formula; space group; functional; result; experiment
tetragonal MgF2; -; optB88-vdW; V/N 11 A^3/atom; volume = 10.87 Å³/atom (diffraction)
monoclinic BaSr3Bi2In2S10; #8; r2SCAN; "hole conductivity effective mass (directional harmonic mean) 0.747 mₑ; frequency of the highest optical mode at Γ in the computed cell 356.1 cm^-1; ΔH_mix relative to Ba2BiInS5 (Cmc21) and Sr2BiInS5 (Cmc21) 1.163 meV atom⁻¹"; -
MnAlSi; I4mm; HISS; lowest ω_opt(Γ) (< 0 if imaginary) 324.8 cm^-1; -
tetragonal K2SeI4; #139; HSE06; lowest ω_opt(Γ) (< 0 if imaginary) 25.85 cm^-1; -